Simulation summary

Calculations on ZnCoSnF6 (space group P312) with r2SCAN+U yield a largest local spin moment inside an integration sphere of 2.65 μ_B.
Calculations on MnTiS₃ (space group No. 148) with r2SCAN meta-GGA yield a largest local spin moment inside an integration sphere of 4.12 μ_B.
Calculations on FeRhIr₃ (space group No. 2) with r2SCAN meta-GGA yield a largest local spin moment inside an integration sphere of 3.22 μ_B.
Calculations on Ta₂Mn₄Al₃C₃ (space group No. 15) with r2SCAN meta-GGA yield a largest local spin moment inside an integration sphere of 2.15 μ_B and a ΔE (lowest non-altermagnetic order minus lowest altermagnetic order) of -25 meV per magnetic atom.
With r2SCAN+U, we obtain for Mn3GeO4 (space group Pmn21) a largest local spin moment inside an integration sphere of 3.87 μ_B and a ΔE (lowest non-altermagnetic order minus lowest altermagnetic order) of -12 meV per magnetic atom.
Calculations on LaTi2Zn9 (space group R-3m) with r2SCAN meta-GGA yield a largest local spin moment inside an integration sphere of 1.10 μ_B.
Calculations on MnGeTeO₆ (space group No. 163) with r2SCAN+U yield a largest local spin moment inside an integration sphere of 4.35 μ_B, an average spin splitting within 1 eV below the valence band maximum of 0.004 eV, an avg. spin splitting (CBM to CBM + 1 eV) of 0.004 eV and a ΔE (lowest non-altermagnetic order minus lowest altermagnetic order) of 0.7 meV per magnetic atom.
Calculations on ZrFe₂BC (space group No. 63) with r2SCAN meta-GGA yield a largest local spin moment inside an integration sphere of 1.96 μ_B and a ΔE (lowest non-altermagnetic order minus lowest altermagnetic order) of -80 meV per magnetic atom.
Calculations on RhRuF₆ (space group No. 149) with r2SCAN meta-GGA yield a largest local spin moment inside an integration sphere of 0.65 μ_B.
Calculations on ordered FeTe₀.₇₅Se₀.₂₅ (space group No. 5) with r2SCAN+rVV10 yield a largest local spin moment inside an integration sphere of 3.05 μ_B.
With r2SCAN meta-GGA, we obtain for Hg₂Ru₂O₇ (space group No. 227) a largest local spin moment inside an integration sphere of 1.30 μ_B and a ΔE (lowest non-altermagnetic order minus lowest altermagnetic order) of -16 meV per magnetic atom.
With r2SCAN+rVV10, we obtain for Rb2VTe3 (space group P-1) a largest local spin moment inside an integration sphere of 0.89 μ_B.
Measurements on Fe3N (P6322) find an ordered moment of 2 μB (powder, for Fe, SQUID magnetometry). Calculations on Fe₃N (space group No. 20) with r2SCAN meta-GGA yield a largest local spin moment inside an integration sphere of 2.55 μ_B and a ΔE (lowest non-altermagnetic order minus lowest altermagnetic order) of -149 meV per magnetic atom.
Calculations on AlCmO₃ (space group No. 167) with r2SCAN meta-GGA yield a largest local spin moment inside an integration sphere of 6.44 μ_B.
With r2SCAN+rVV10, we obtain for HgNiPaSe₃ (space group No. 2) a largest local spin moment inside an integration sphere of 0.75 μ_B.
Calculations on CaN₂ (space group No. 139) with r2SCAN meta-GGA yield a largest local spin moment inside an integration sphere of 0.25 μ_B.
Calculations on Ag3IrI2F6 (space group C2/m) with r2SCAN meta-GGA yield a largest local spin moment inside an integration sphere of 0.75 μ_B.
With r2SCAN+U, we obtain for FeSnF₆ (space group No. 12) a largest local spin moment inside an integration sphere of 3.47 μ_B.
Experiment gives CaFe3O5 (Cmcm) an ordered moment of 4.124 μB (for Fe, 5 K, neutron powder diffraction). With r2SCAN+U, we obtain for CaFe₃O₅ (space group No. 63) a largest local spin moment inside an integration sphere of 3.87 μ_B and a ΔE (lowest non-altermagnetic order minus lowest altermagnetic order) of -5.3 meV per magnetic atom.
With r2SCAN+rVV10, we obtain for Ba₃TiSb₃ (space group No. 64) a largest local spin moment inside an integration sphere of 0.34 μ_B and a ΔE (lowest non-altermagnetic order minus lowest altermagnetic order) of -9.7 meV per magnetic atom.
Calculations on USnBr₆ (space group No. 2) with r2SCAN+rVV10 yield a largest local spin moment inside an integration sphere of 1.96 μ_B.
Calculations on Ta₂Co₂In (space group No. 127) with r2SCAN meta-GGA yield a largest local spin moment inside an integration sphere of 1.02 μ_B, an average spin splitting within 1 eV below the valence band maximum of 0.061 eV, an avg. spin splitting (CBM to CBM + 1 eV) of 0.084 eV, a maximum spin polarisation of the current of 22 % and a ΔE (lowest non-altermagnetic order minus lowest altermagnetic order) of 1.9 meV per magnetic atom.
Calculations on ScTiP (space group Pnma) with r2SCAN meta-GGA yield a largest local spin moment inside an integration sphere of 0.67 μ_B and a ΔE (lowest non-altermagnetic order minus lowest altermagnetic order) of -6.1 meV per magnetic atom.
Calculations on V₅Ge₃ (space group No. 140) with r2SCAN meta-GGA yield a largest local spin moment inside an integration sphere of 1.05 μ_B, an average spin splitting within 1 eV below the valence band maximum of 0.011 eV, an avg. spin splitting (CBM to CBM + 1 eV) of 0.014 eV, a maximum spin polarisation of the current of 0.0 % and a ΔE (lowest non-altermagnetic order minus lowest altermagnetic order) of 20 meV per magnetic atom.
Calculations on PbNiPuO₆ (space group No. 163) with r2SCAN+U yield a largest local spin moment inside an integration sphere of 2.16 μ_B.
Calculations on Ti6Pd5Au (space group Immm) with r2SCAN meta-GGA yield a largest local spin moment inside an integration sphere of 0.69 μ_B and a ΔE (lowest non-altermagnetic order minus lowest altermagnetic order) of -17 meV per magnetic atom.
With r2SCAN meta-GGA, we obtain for Sr₅Ru₂N₇ (space group No. 2) a largest local spin moment inside an integration sphere of 0.67 μ_B.
With r2SCAN meta-GGA, we obtain for V4Mn5Ga (space group P4/mmm) a largest local spin moment inside an integration sphere of 3.16 μ_B.
With r2SCAN meta-GGA, we obtain for TiFePt6 (space group P4/mmm) a largest local spin moment inside an integration sphere of 3.64 μ_B.
Calculations on FeNi3Cu4 (space group C2/m) with r2SCAN meta-GGA yield a largest local spin moment inside an integration sphere of 3.05 μ_B.
With r2SCAN meta-GGA, we obtain for Ca₂MnIr₃Ga₄ (space group No. 115) a largest local spin moment inside an integration sphere of 3.80 μ_B.
Calculations on YScZn (space group No. 107) with r2SCAN meta-GGA yield a largest local spin moment inside an integration sphere of 0.18 μ_B.